Computed values

1. HfNb2CN2 [P3m1], -2% biaxial strain in the (11-20) plane: DFT (PBEsol) D(E) averaged from about 0.2 eV below to about 0.2 eV above E_F 0.388 states/eV per atom, E_strained − E_unstrained 16.96 meV/atom, mean in-plane normal stress in the tension-positive convention -12.70 GPa
2. WC-type tungsten mononitride: rev-vdW-DF2 atomic volume 10.2 Å³ per atom [experiment: volume 10.23 Å³/atom (diffraction)]
3. Pb2Sn2S2TeSe [Pmm2]: DFT (PBE) ΔE_f -0.41 eV atom⁻¹
4. GeSi3 [P2/m], +0.5% uniaxial strain along [100]: DFT (PBE) E_strained − E_unstrained 0.303 meV/atom, uniaxial stress σ (positive in tension) 0.910 GPa